compound & space group & case & theory & remark & result & expt. \\
\hline
HgZn3STe3 & Amm2 & neutral Zn-on-Hg antisite, 32-atom cell & DFT-HSE06 & - & calculated maximum gap around the Fermi energy 1.060 eV; calculated energy of the lowest unoccupied state relative to the highest occupied state 1.060 eV & - \\
B6As5Sb & Pm & Ga substituting for B (site 6 of 6), 1 in 24 & GFN1-xTB (tight binding) & - & calculated maximum gap around the Fermi energy 0.890 eV; calculated energy of the lowest unoccupied state relative to the highest occupied state 0.890 eV & - \\
Li3RuO4 & P2/c & F substituting for O (next to 5 Li and 1 Ru), 1 in 16 & DFT-PBEsol & doubtful & calculated maximum gap around the Fermi energy 0.254 eV & - \\
In2Ga3AlAs6 & P2 & neutral In vacancy, 24-atom cell & mBEEF & - & calculated maximum gap around the Fermi energy 0.563 eV; calculated energy of the lowest unoccupied state relative to the highest occupied state 0.000 eV & - \\
SC16 GaAs & Pa-3 & Ca substituting for Ga, 1 in 16 & DFT-HSE06 & - & calculated maximum gap around the Fermi energy 0.207 eV; calculated energy of the lowest unoccupied state relative to the highest occupied state 0.000 eV & undoped GaAs (F-43m): band gap = 1.42 eV (298 K, direct) \\
SiWO$_5$ & C2/c & Ge-for-Si substitution (Ge$_{Si}$), on 1 of 4 sublattice sites & DFT-HSE06 & - & calculated maximum gap around the Fermi energy 3.888 eV; calculated energy of the lowest unoccupied state relative to the highest occupied state 3.888 eV & - \\
rock-salt PbSe & Fm-3m & Pt-for-Pb substitution (Pt$_{Pb}$), 12.5% Pt doping & DD-RSH-CAM & - & calculated maximum gap around the Fermi energy 0.433 eV; calculated energy of the lowest unoccupied state relative to the highest occupied state 0.433 eV & undoped PbSe (Fm-3m): band gap = 0.27 eV (powder, diffuse reflectance) \\
Sc5AlN6 & Pmmm & neutral Sc vacancy (site 3 of 3), 48-atom cell & DFT-HSE06 & doubtful: the moment doesn't fit the electron count, so bands are partly filled on this k-mesh & calculated maximum gap around the Fermi energy 1.279 eV; calculated energy of the lowest unoccupied state relative to the highest occupied state 0.000 eV; cell spin magnetic moment 0.750 μB; max. atomic spin moment m$_s$ 0.267 μB & - \\
bixbyite In2O3 & Ia-3 & Pt substituting for In (site 1 of 2), 1 in 16 & MGGAC & - & calculated maximum gap around the Fermi energy 1.626 eV; calculated energy of the lowest unoccupied state relative to the highest occupied state 0.000 eV & undoped In2O3 (cubic, Ia-3): band gap = 2.8 eV (direct) \\
MgY2ZrO6 & P21/c & neutral O vacancy (site 2 of 3), 40-atom cell & DFT-r2SCAN & - & calculated maximum gap around the Fermi energy 3.159 eV; calculated energy of the lowest unoccupied state relative to the highest occupied state 1.640 eV & - \\
Ti$_4$Bi$_2$NaKO$_{12}$ & Amm2 & - & DFT-HSE06 & - & calculated maximum gap around the Fermi energy 3.922 eV; calculated energy of the lowest unoccupied state relative to the highest occupied state 3.922 eV & - \\
orthorhombic CaGe$_2$O$_5$ & - & Nb-for-Ge substitution (Nb$_{Ge}$) (6-fold site), on 1 of 8 sublattice sites & SCAN+rVV10 & - & calculated maximum gap around the Fermi energy 2.807 eV; calculated energy of the lowest unoccupied state relative to the highest occupied state 0.355 eV & - \\